TiMo2 (space group Fmmm) (+1.5% (010) biaxial strain) was studied in rSCAN, where its mean density of states in a window of roughly ±0.2 eV centred on E_F equals 0.981 states/eV per atom and its average v_F equals 4.738 10⁵ m/s. Within PBE, InGaPSb (space group Pmm2) (+1.2% (100) biaxial strain) is found to have an elastic strain energy of 2.720 meV atom⁻¹ and an avg. in-plane stress (+ = tension) of 1.312 GPa. Within r2SCAN, a free-standing 2D crystal of As2Sb2SeS3Te2 is found to have a calculated smallest direct gap of 1.173 eV. Within EAM (force field), Mo7W (space group Im-3m) (-3% uniaxial strain along [001], other dimensions held) is found to have an elastic strain energy of 21.55 meV atom⁻¹ and a σ (uniaxial, tension positive) of -14.74 GPa. Within PBE0@PBE, 2H-WSe2 (-1.2% (0001) biaxial strain) is found to have a calculated band gap of 1.94 eV. In experiments on unstrained WSe2 (layered bulk crystal, P63/mmc), the band gap is 1.32 eV (scanning tunnelling spectroscopy). Ti3Mo3C2N4 (space group P-3m1) was studied in vdW-DF-C09, where its calculated band gap equals 0.00 eV. SnSi7C8 (space group P3m1) was studied in SevenNet-0 (machine-learned potential), where its lowest zone-center optical phonon frequency (negative if imaginary) equals 71.46 cm-1. Within MACE-MPA-0 (machine-learned potential), Pb2TiNbO6 (space group P4/mmm) is found to have a volume of 13.3 Å3/atom. Within GW (G₀W₀@PBE), KCdF3 (space group Pm-3m) (fixed KZnF3 cell) is found to have a calculated band gap of 6.26 eV. CoNi4Si10 (space group R-3m) (-2.4% (0001) biaxial strain) was studied in LDA, where its mean density of states in a window of roughly ±0.4 eV centred on E_F equals 0.223 states/eV per atom, its elastic strain energy equals 16.90 meV atom⁻¹ and its avg. in-plane stress (+ = tension) equals -9.040 GPa. SnPbGe2 (space group R3m) was studied in PET-OMat-S (machine-learned potential), where its lowest zone-center optical phonon frequency (negative if imaginary) equals 31.35 cm-1. A free-standing 2D crystal of AlFeP2S6 (uniaxial Δa/a_0 = -1.2%, with a the shortest lattice vector) was studied in PBEsol, where its net magnetization equals 0.30 μ_B/atom.